Computed values

CuFeBaH6 (space group F-43m, No. 216) / r²SCAN / maximum local magnetic moment: 2.33 Bohr magnetons / saturation magnetisation μ_0M_s: 0.00 T / modulus of the electron spin polarization P(E_F): 0.0 % / energy advantage of parallel spin alignment over the best alternative arrangement: -359 meV per magnetic atom
VCr2MgO6 (space group R3, No. 146) / PBE / E_f: -2.2 eV atom⁻¹
In3Rh2Ti3 (space group P-62m, No. 189) / r²SCAN / E_f: -0.6 eV atom⁻¹
IrCsO4 (space group C2/c, No. 15) / r²SCAN / ρ: 5.39 g/cm3 / decomposition energy (negative if stable): 14 meV/atom / cohesive energy: 4.20 eV atom⁻¹
Fe2OSe (space group P4/mmm, No. 123) / r²SCAN+rVV10 / net magnetization: 0.0 Bohr magnetons per atom
BiCmBr6 (space group P-31c, No. 163) / r²SCAN+rVV10 / ρ: 5.47 g/cm3 / decomposition energy (negative if stable): 27 meV/atom / cohesive energy: 3.36 eV atom⁻¹
CdNa2F4 (space group Cmmm, No. 65) / r²SCAN / atomic volume: 15 Å³/atom
CuF3 (space group P6322, No. 182) / r²SCAN / atomic volume: 10 Å³/atom
PbK4O4 (space group Cmcm, No. 63) / r²SCAN / atomic volume: 21 Å³/atom [measured: PbK4O4 (P-1): volume 20.79 Å³/atom (diffraction)]
BaLi4KSb3 (space group P4/mmm, No. 123) / r²SCAN+rVV10 / E_f: -0.8 eV atom⁻¹
Fe2Sr2O5 (space group I4/mmm, No. 139) / r²SCAN+U / atomic volume: 19 Å³/atom [measured: Fe2Sr2O5 (Ima2): volume 13.57 Å³/atom (diffraction)]
cubic ZrMgF6 / r²SCAN / atomic volume: 16 Å³/atom
LiCuMnSe2 (space group I-4) / a study of an altermagnet's splitting in HSE06 (with r²SCAN's k-mesh correction) (remark: from a coarse k-mesh) / HSE06-calculated average altermagnetic (AM) splitting of opposite-spin bands: 0.104 eV
Cs2SbCl6 (space group C2/m) / r²SCAN / ρ: 3.45 g/cm3 / decomposition energy (negative if stable): 15 meV/atom / cohesive energy: 2.91 eV atom⁻¹
Ti4N5 (space group I4/m, No. 87), species: N2, start: crystal / r²SCAN / first-step weight loss due to N2 release: 5.4 %
Pb2TeBr2 (space group P-3m1) / r²SCAN+rVV10 / calculated smallest direct gap: 1.99 eV
GdHTe (space group P63/mmc, No. 194) / r²SCAN / bulk modulus B_0: 70 GPa
BC3 (space group P6/mmm, No. 191) / r²SCAN+rVV10 / atomic volume: 11 Å³/atom
IrMoSi (space group Pnma, No. 62) / r²SCAN / calculated bandgap: 0.0 eV
Be2NbHfB2 (space group P63/mmc, No. 194) / r²SCAN / shear modulus G: 200.7 GPa / elastic modulus: 457 GPa
La5Pb3N (space group I4/mcm) / PBE / ρ: 7.64 g/cm3 / decomposition energy (negative if stable): -50 meV/atom / cohesive energy: 4.75 eV atom⁻¹ / density of states at the Fermi level: 0.30 per eV per atom
Pd2RhMn3As3 (space group Amm2, No. 38) / r²SCAN / E_f: -0.5 eV atom⁻¹
CrSbO4 (space group P-421m, No. 113) / r²SCAN+U / shear modulus G: 116 GPa / elastic modulus: 295 GPa
Cs2GeI2Br4 (space group P4/mmm) / HSEsol / calculated bandgap: 0.5 eV
MgSO4 (space group I-4) / PBE / atomic volume: 18 Å³/atom [measured: MgSO4 (Pnma): volume 11.30 Å³/atom (4 K, diffraction)]
Be2(SO4)F2 (space group Fdd2) / HSE06 / calculated bandgap: 9.1 eV
RbAl2F7 (space group P4/mmm) / HSE06 / calculated bandgap: 8.1 eV
CoKTeCl (space group P4/nmm, No. 129) / r²SCAN+rVV10 / maximum local magnetic moment: 2.11 Bohr magnetons / saturation magnetisation μ_0M_s: 0.00 T / energy advantage of parallel spin alignment over the best alternative arrangement: -137 meV per magnetic atom
hexagonal LaBr3 / r²SCAN+rVV10 / ρ: 5.07 g/cm3 / decomposition energy (negative if stable): -266 meV/atom [measured: density 5.1 g/cm³]
Re2PbO8 (space group P-3m1, No. 164) / r²SCANh / calculated bandgap: 5.1 eV
Hf3O4S2 (space group P-3m1) / r²SCAN+rVV10 / net magnetization: 0.0 Bohr magnetons per atom
Au2K3 (space group P-3m1, No. 164) / PBE / E_f: -0.2 eV atom⁻¹